{"formula": "cubic BiF3", "lab value": "volume = 12.09 Å³/atom (295 K, diffraction)", "xc": "PBE", "average volume per atom [A^3/atom]": 12.1}